Calculated properties

Ca₃Li₂Zn₂P₄ (P3̄m1, #164) / HSE06 / c13 28.95 GPa / c33 101.5 GPa / c44 43.48 GPa / Poisson's ratio from the Hill-averaged bulk and shear moduli 0.193 / polycrystalline longitudinal sound velocity 6.367 km s⁻¹ / aggregate shear-wave velocity VS 3.927 km s⁻¹
NbCo₂Cu (Fm3̄m, #225), under biaxial strain of +0.75% in the (001) plane / r2SCAN (remark: without LO-TO splitting) / highest phonon wavenumber at q = 0 (without LO–TO splitting) 250 cm⁻¹
NbIrCo₂ (P4/mmm, #123), under biaxial strain of -1.6% in the (110) plane / PET-OMat-S (machine-learned potential) / lowest q = 0 optical phonon frequency ν_opt (minus sign if imaginary) 147.1 cm⁻¹
ScGaO₃ (R3̄, #148) / PBEsol (remark: without LO-TO splitting) / highest phonon wavenumber at q = 0 (without LO–TO splitting) 658 cm⁻¹
ScHOSe (P2₁/m, #11) / HSE06 / calculated lowest direct bandgap 2.937 eV
Tl₄As₃Bi (P4̄3m, #215) / PET-OMAD-S (machine-learned potential) (remark: without LO-TO splitting) / highest phonon wavenumber at q = 0 (without LO–TO splitting) 170 cm⁻¹
W₂IrAg (Pmmm, #47) / MACE-MPA-0 (machine-learned potential) / arithmetic mean of the Voigt and Reuss shear moduli 106.9 GPa / E_VRH 285.8 GPa / Poisson's ratio from the Hill-averaged bulk and shear moduli 0.337 / polycrystalline longitudinal sound velocity 4.945 km s⁻¹ / aggregate shear-wave velocity VS 2.450 km s⁻¹ / Debye temperature from elastic wave velocities 327.9 K
In5AlAs6 (P-4m2), on the lattice of In5AlP6 / TPSSh / calculated lowest direct bandgap 1.197 eV
Fe₂CoIr₆ (P3̄1m, #162) / PBEsol (remark: without LO-TO splitting) / highest phonon wavenumber at q = 0 (without LO–TO splitting) 290 cm⁻¹
LiSrZrAu (F-43m) / PET-MAD-S 1.6 (machine-learned potential) / lowest q = 0 optical phonon frequency ν_opt (minus sign if imaginary) 66.57 cm⁻¹
MgFeNi₂C (P4/mmm, #123) / MS-PBEl / N(E) within ~0.2 eV of EF 0.625 states/eV per atom / DOS spin polarization near EF 42.12 % / max. atomic spin moment ms 1.794 μB
Pt2Mo-type VNi₂ (Immm, #71) / HSE06 / V/N 11.0 Å³ per atom; vs measured: volume 11.57 Å³/atom (diffraction)
SnGeMo2O8 (Imm2) / PBEsol+SOC (remark: not the ground state) / N(E) within ~0.4 eV of EF 0.283 states/eV per atom / max. atomic spin moment ms 1.640 μB / highest atom-resolved orbital moment mL in absolute value 0.060 μB
gallium monophosphide (GaP) (P6̄m2, #187) / HSE06 / calculated energy band gap 0.00 eV; vs measured: GaP (F-43m): band gap 2.26 eV (300 K)
NbRhGe (F4̄3m, #216) / r2SCAN / cell length a 5.941 Å / crystallographic density Dx 8.504 g/cm3 / mean nearest-neighbour distance 2.572 Å
TiIr₂Cu (I4/mmm, #139) / PET-OMat-S (machine-learned potential) / V/N 14.1 Å³ per atom
copper monoxide (CuO) (P4₂/mmc, #131) / MS-B86bl / V/N 11.1 Å³ per atom; vs measured: CuO (C2/c): volume 10.13 Å³/atom (diffraction)
ZnGa₄P₄S (R3m, #160) / LDA / electron band mass 0.14 m_e
YZrF₆ (Fm3̄m, #225), uniaxial [110] strain of +1.5% / PBEsol / V/N 19.4 Å³ per atom
TiVMoTe₆ (Cm, #8) / vdW-DF-C09 / N(E) within ~0.4 eV of EF 0.564 states/eV per atom
BaFeRhP₂ (I4̄m2, #119), uniaxial [001] strain of -0.5% / PBEsol / N(E) within ~0.2 eV of EF 0.444 states/eV per atom / elastic strain energy 0.142 meV/atom / uniaxial stress (tension positive) -0.518 GPa
Sr3Bi2 (P-3m1) / PBEsol / calculated lowest direct bandgap 0.192 eV
Cr2IrAu5 (I4/mmm) / r2SCAN / cell length a 5.688 Å / c lattice constant 8.071 Å / crystallographic density Dx 16.29 g/cm3 / mean nearest-neighbour distance 2.844 Å
In2Ga3Sb5 (I-4m2) / PET-MAD-S 1.6+D3(BJ) (machine-learned potential) / arithmetic mean of the Voigt and Reuss shear moduli 24.38 GPa / E_VRH 62.34 GPa / c11 83.71 GPa / c12 19.62 GPa / c13 36.43 GPa / c33 69.43 GPa